DFT results

According to r2SCAN, Ba2As [I4/mmm] (+1.5% biaxial strain in the (100) plane) has a volume of 39 Å³ per atom. Experiment gives unstrained Ba2As (I4/mmm) a volume of 38.07 Å³/atom (diffraction).

According to r2SCAN-L, Mg₃S₄Sn [P4/mmm] has a volume of 19 Å³ per atom.

At the r2SCAN level, Co₂Ir [P-6m2] (remark: not the ground state; doubtful) shows a volume of 12 Å³ per atom.

According to PBEsol, GeSb2Se2Te2 [R-3m] (+2% biaxial strain in the (10-10) plane) has a volume of 27 Å³ per atom.

At the PBEsol level, AlBN2 [P-4m2] (-0.75% biaxial strain in the (110) plane) shows a volume of 8 Å³ per atom.

At the PBEsol level, ZrTi2Cu [P4/mmm] shows a volume of 17 Å³ per atom.

According to r2SCAN, CIrRh₂Y [P4/mmm] has a volume of 14 Å³ per atom.

At the SevenNet-l3i5 (machine-learned potential) level, GaIO₆Pb [P312] shows a volume of 14 Å³ per atom.

According to SevenNet-l3i5 (machine-learned potential), AuGaLaZn₂ [I-4m2] has a volume of 21 Å³ per atom.

At the BEEF-vdW level, Al₂BLaRu₂ [P4/mmm] shows a volume of 17 Å³ per atom. In experiments on it, the volume is 16.73 Å³/atom (295 K, diffraction).

At the PET-OMAD-S (machine-learned potential) level, cadmium cyanamide [C2/m] shows a volume of 13 Å³ per atom. When CdCN2 (R-3m) is measured, the volume is 13.10 Å³/atom (diffraction).

According to r2SCAN, Ni₂Sc₂Zn [Immm] has a volume of 16 Å³ per atom.